DFT results

Formula & Space group & System & Method & Remark & Result & observed \\
\hline
Ti2Fe2RhPtAl2 & P-4m2 & - & MS-B86bl & - & density of states within about 0.4 eV of the Fermi level 0.350 states/eV per atom; spin polarisation near the Fermi level 85.89 %; largest spin moment on one atom 0.948 μB & - \\
(11-20)-oriented Ce2N2Se surface & P-3m1 & 3.9 Å film & r²SCAN & - & surface energy 0.97 J/m² & - \\
MgAl2O4 spinel & Fd-3m & Bi substituting for Mg, 1 in 8 & TASK & - & net spin moment of the cell 0.996 μB; largest spin moment on one atom 0.400 μB & - \\
SiSe & Cmc21 & ultrathin sheet, 1 layer & MVS & - & electron affinity 4.19 eV & - \\
LuF3 & Pm-3m & neutral Li interstitial, 32-atom cell & TM & doubtful & net spin moment of the cell 0.003 μB; largest spin moment on one atom 0.000 μB & - \\
(100)-oriented Pb4STe3 surface & C2/m & 21.8 Å film & HSE06@PBE & - & electron affinity 4.16 eV & - \\
Mo2SSe3 & Pm & - & r²SCAN+rVV10 & - & mean distance from Se to its 3 nearest neighbours 2.586 Å & - \\
CuAuSn8 & C222 & - & PET-OMAD-S (machine-learned potential) & - & volume 24.0 Å³ per atom & - \\
VAl2 & Fddd & - & HISS & - & density of states within about 0.4 eV of the Fermi level 0.257 states/eV per atom & - \\
(100)-oriented BaGaAl surface & P4/nmm & 8.9 Å film & r²SCAN & - & mean distance to the nearest neighbour 2.917 Å; distance between the film's outermost nuclei 7.152 Å; shortest distance between two atoms 2.675 Å & - \\
InGa3AlP4Sb & Pm & - & MACE-MPA-0+D3(BJ) (machine-learned potential) & - & formation energy -0.30 eV per atom & - \\
CaO2 & C2/c & substitutional Na on the Ca site, 1 in 18 & r²SCAN & - & lattice constant a 7.082 Å; lattice constant b 3.558 Å; lattice constant c 6.683 Å; mean distance from the doped site to its 8 nearest neighbours 2.453 Å; change in volume per atom 0.049 % & - \\
(10-10)-oriented Zr3PtPd2Al3 surface & P-62m & 6.0 Å film & r²SCAN & - & work function 3.48 eV & - \\
Sr2IrPt3Ge4 & P-4m2 & - & HSE & - & density of states within about 0.4 eV of the Fermi level 0.334 states/eV per atom & - \\
(110)-oriented AuCu4 surface & I4/m & 16.5 Å film & r²SCAN & - & calculated band gap 0.00 eV & - \\
Cr2GaSe4 & Fd-3m & - & DFT-LDA & - & density of states within about 0.4 eV of the Fermi level 0.346 states/eV per atom; spin polarisation near the Fermi level 23.95 %; largest spin moment on one atom 3.345 μB & - \\
Mg2CuNiGe2 & Ibam & (010) surface, 12.3 Å film & r²SCAN & - & density of states within about 0.2 eV of the Fermi level 0.534 states/eV per atom & - \\
LiNbO3-type ZnSnO3 & R3c & substitutional Cu on the Sn site, 1 in 8 & r²SCAN+rVV10 & - & net spin moment of the cell 3 μB; largest spin moment on one atom 1.023 μB & - \\
TiMoGe4 & - & (110) film, about 8 Å thick (on the ordered crystal's own axes) & vdW-DF3-opt1 & - & density of states within about 0.2 eV of the Fermi level 0.592 states/eV per atom & - \\
Co2P2O7 & P21/c & - & HSE & not the ground state & lattice constant a 4.503 Å; lattice constant b 9.861 Å; lattice constant c 5.437 Å; density 4.051 g/cm³; mean distance to the nearest neighbour 1.614 Å; β of the conventional cell 97.73 ° & a = 8.924, b = 8.366, c = 9.016 Å (monoclinic alpha, P21/c setting, powder X-ray diffraction, on the paper's own axes) \\
MgAu2Ga & P63/mmc & - & GGA-PBEsol & - & volume 17.8 Å³ per atom & volume = 17.91 Å³/atom (297 K, diffraction) \\
TaNb8 & - & (100) thin film, about 10 Å thick & r²SCAN & - & density of states within about 0.2 eV of the Fermi level 0.862 states/eV per atom & - \\
VSe & Cmcm & substitutional Sn on the vanadium site, 1 in 16 & r²SCAN+rVV10 & - & net spin moment of the cell 3 μB; largest spin moment on one atom 2.571 μB & - \\
InGa3Se4 & Cm & ultrathin sheet, 1 layer & HSE06+D3 & doubtful & ionization potential 6.38 eV & - \\
MgYAlGe2 & P3m1 & substitutional Li on the Mg site, 25% Li & TM & - & density of states within about 0.4 eV of the Fermi level 0.221 states/eV per atom & - \\
BaTiO3 & Pm & neutral vacancy on the O sublattice (next to 2 Ti), 30-atom cell & r²SCAN & doubtful: the cell, or its vacuum, may be too small for this result & mean outward shift of the defect site's first shell of neighbours 0.098 Å; largest shift of a host atom 0.109 Å & - \\
HfZr2Se3Te3 & Cm & sheet, 1 layer & r²SCAN+D3(BJ) & - & density of states within about 0.2 eV of the Fermi level 0.166 states/eV per atom & - \\
Hf3Si & Pm-3n & substitutional Ta on the Hf site, 1 in 24 & MACE-MPA-0 (machine-learned potential) & - & substitution energy -0.04 eV & - \\
Au7CdAg2 & C2/m & - & PET-MAD-S 1.6 (machine-learned potential) & - & bulk modulus 106 GPa & - \\
Ba2SnBi2 & Cc & substitutional La on the Ba site (7-fold site), 1 in 12 & HSE & - & substitution energy 0.43 eV & - \\
Mg4Pd2GaAl & P-6m2 & - & vdW-DF3-opt2 & doubtful & density of states within about 0.4 eV of the Fermi level 0.280 states/eV per atom & - \\
(100)-oriented Ag8Al surface & I4/mmm & 17.1 Å film & AM05 & - & work function 3.93 eV & - \\